Simulation summary

[MACE-MPA-0 (machine-learned potential)] HfZr3O8 [P1], -0.75% biaxial strain in the (001) plane: E_strained − E_unstrained = 1.747 meV atom⁻¹, ⟨σ_∥⟩ (tension positive) = -3.189 GPa
[BLYP] KOH [R3m]: mean atomic volume = 16.6 Å^3/atom; vs measured: KOH (P21/c): volume = 14.04 Å³/atom (diffraction)
[r2SCAN+SOC] Au6In5Bi [R32], +4.5% uniaxial strain along [1-100], other dimensions held: DOS near E_F (about ±0.4 eV) = 0.379 states/eV per atom
[DFT-HSE06] AlInTa2O8 [Cm]: average distance from the Al site to its 6 nearest neighbors = 1.976 Å
[optB88-vdW] VCrFe4 [F-43m] (remark: doubtful): DOS near E_F (about ±0.2 eV) = 1.108 states/eV per atom, spin polarisation near the Fermi level = 10.55 %, maximum site-projected spin moment = 2.708 Bohr magnetons
[OFR2] Ti4PtNiAl6 [Imm2]: theoretical band-gap energy = 0.00 eV
[HSE06+D3(BJ)] C13H16Ru [P-1], at 4 GPa: mean atomic volume = 7.0 Å^3/atom; vs measured: C13H16Ru (P-1) at ambient pressure: volume = 8.54 Å³/atom (100 K, diffraction)
[r2SCAN+D3(BJ)] 3R-NbS2, +3% uniaxial strain along [11-20]: avg. transverse strain ε_T = -0.713 %
[r2SCAN+rVV10] Ni2Co4Al3 [P-3m1], on the lattice of Ti2Co4Al3: net spin moment = 0.77 μB/atom
[DFT-PBEsol] Nb2Ti4Ta3 [P-3m1]: calculated density = 9.983 g/cm^3, mean nearest-neighbour (NN) spacing = 2.763 Å, unit-cell parameter a = 4.588 Å, c = 8.395 Å, avg. 1NN shell distance (Ta site) = 2.962 Å
[DFT-r2SCAN] Sc6CrIr5 [Immm], at 6 GPa: maximum first-shell bond length around iridium = 2.785 Å, volumetric strain = -3.434 %
[PET-OMat-S (machine-learned potential)] FePdSb [P4/nmm]: ΔE_f = -0.15 eV atom⁻¹
[rev-vdW-DF2] β-PbO [Pbcm], at 3 GPa: mean atomic volume = 17.9 Å^3/atom; vs measured: PbO (Pbcm) at ambient pressure: volume = 19.08 Å³/atom (diffraction)
[SG4] AgInAl2Te4 [I-4]: ΔE_f = -0.16 eV atom⁻¹
[DFT (LDA)] okayamalite (Ca2B2SiO7), -2% uniaxial strain along [100] (remark: doubtful): m_h* (harmonic average over directions) = 3.220 m_0
[PBEsol+DMFT] PdCuAsO [P4/nmm]: largest paramagnetic-state d-shell local moment at long times = 0.392 Bohr magnetons, instantaneous d-shell moment (maximum over sites) = 0.862 Bohr magnetons, QP mass enhancement = 1.773
[PET-OMat-S+D3(BJ) (machine-learned potential)] Ba4PbSeI2 [P2/m], -4.5% biaxial strain in the (001) plane: mean atomic volume = 41.1 Å^3/atom
[MACE-MPA-0+D3(BJ) (machine-learned potential)] CuZnInSe3 [Cm] (remark: without LO-TO splitting): maximum zone-center phonon frequency (no LO-TO splitting) = 226 cm-1
[PET-OMat-S (machine-learned potential)] Fe4GaAlN2 [P-6m2]: mean atomic volume = 10.6 Å^3/atom
[DFT-r2SCAN] CuAu3Ag2In4Sn2 [Fmm2]: unit-cell parameter a = 9.072 Å, b = 9.297 Å, c = 12.73 Å, calculated density = 9.692 g/cm^3, mean nearest-neighbour (NN) spacing = 2.726 Å
[PET-OMat-S (machine-learned potential)] CuV2O6 [P-1]: mean atomic volume = 13.7 Å^3/atom
[DFT-r2SCAN] Au3AgIn3Sb2 [I-4m2], -3% biaxial strain in the (110) plane, other dimensions held: mean nearest-neighbour (NN) spacing = 2.765 Å, shortest bond length from Sb to its first coordination sphere = 2.787 Å, maximum first-shell bond length around antimony = 3.345 Å
[DFT (LDA)] Fe3Co4Ni5 [Pmm2]: theoretical band-gap energy = 0.00 eV
[WC] W2CoPtNi2 [P4mm]: net spin moment = 0.28 μB/atom
[DFT-r2SCAN] InSO3H [P-1]: mean atomic volume = 12.7 Å^3/atom
[TM] BaAuCdGe2 [I-4m2]: mean atomic volume = 22.8 Å^3/atom
[DFT-PBEsol] Co3Cu3Sn2 [Pm]: unit-cell parameter a = 4.374 Å, b = 4.237 Å, c = 5.542 Å, calculated density = 9.779 g/cm^3, mean nearest-neighbour (NN) spacing = 2.525 Å, β angle of the conventional unit cell = 90.05 deg
[r2SCAN+D3(BJ)] C3H6Cl6Si3 [P-1]: unit-cell parameter a = 6.227 Å, b = 8.161 Å, c = 12.65 Å, calculated density = 1.859 g/cm^3, mean nearest-neighbour (NN) spacing = 1.541 Å, shortest bond length from Si to its first coordination sphere = 1.851 Å; vs measured: a = 6.269, b = 8.241, c = 12.869 Å (single crystal, 293 K, single-crystal X-ray diffraction, on the paper's own axes)
[PET-OMAD-S (machine-learned potential)] La4AgAuGa4 [Cm] (remark: without LO-TO splitting): maximum zone-center phonon frequency (no LO-TO splitting) = 188 cm-1
[DFT-r2SCAN] La3Ga4Sn2 [C2/m]: mean atomic volume = 25.9 Å^3/atom
[LDA (VWN)] PdCuZn4 [C2/m]: theoretical band-gap energy = 0.00 eV
[DFT-r2SCAN] Zr3Mn2Pd [P4/mmm] (remark: doubtful): c = 9.721 Å